Computed values

Compound; Space group; Case; Method; Atomic volume [Å³/atom]; experiment
CaSnPbCl6; #149; +2.4% biaxial strain in the (0001) plane; PET-OMat-S (machine-learned potential); 31; -
rock-salt CdTe; Fm-3m; -; MACE-MPA-0 (machine-learned potential); 29; CdTe (F-43m): volume = 34.01 Å³/atom (diffraction)
Ru4GeSi3; #146; -; GGA-PBEsol; 13; -
Ga4AlP5; #160; -; optB88-vdW; 21; -
SbB3N4; #187; -; DFT-LDA; 11; -
zinc-blende CdS; F-43m; -; GGA-PBEsol; 25; volume = 24.81 Å³/atom (diffraction)
BaSi; Cmcm; -; GGA-PBE; 32; volume = 30.97 Å³/atom (diffraction)
nitratine (NaNO3); R-3c; at 2 GPa; PET-OMat-S (machine-learned potential); 12; NaNO3 (R-3c) at ambient pressure: volume = 12.50 Å³/atom (diffraction)
Ge2Sb2Se5; #8; -; GGA-PBEsol; 25; -
fluorite-type LaH2; #225; -; PET-OMAD-S (machine-learned potential); 15; volume = 15.00 Å³/atom (diffraction)
InAlP2; #156; -; PET-OMat-S+D3(BJ) (machine-learned potential); 23; -
CoNi2Si6; #164; +1.5% biaxial strain in the (0001) plane; revPBE; 14; -
Co2Au2In3Al3; #6; -; GGA-PBE; 18; -
HgSCl; P21/m; -; r2SCAN+D4; 25; -
rhombohedral LaAlO3; R-3c; at 6 GPa; MACE-MPA-0 (machine-learned potential); 11; LaAlO3 (R-3c) at ambient pressure: volume = 10.85 Å³/atom (diffraction)
Cd3Mg3S5Se; P3m1; -; GGA-PBEsol; 24; -
cobalt pentlandite (Co9S8); -; -1% uniaxial strain along [001]; r²SCAN; 13; unstrained Co9S8 (Fm-3m): volume = 14.39 Å³/atom (diffraction)
zinc-blende InAs; F-43m; -; SevenNet-l3i5+D3(BJ) (machine-learned potential); 29; volume = 27.79 Å³/atom (diffraction)
Sn3Ge4Te7; #12; -; PET-OMat-S (machine-learned potential); 30; -
TaNbB2; #38; -; GGA-PBEsol; 11; -
TiTaN2; #123; +1% biaxial strain in the (001) plane; GGA-PBEsol; 10; -
Au3Zn; #166; -; DFT-LDA; 16; Au3Zn (Cmce): volume = 16.26 Å³/atom (diffraction)
W2S3Te; #156; -3.6% uniaxial strain along [1-100]; SevenNet-l3i5+D3(BJ) (machine-learned potential); 19; -
pyrochlore Sn2Ta2O7; -; -; GGA-PBEsol; 14; volume = 13.08 Å³/atom (diffraction)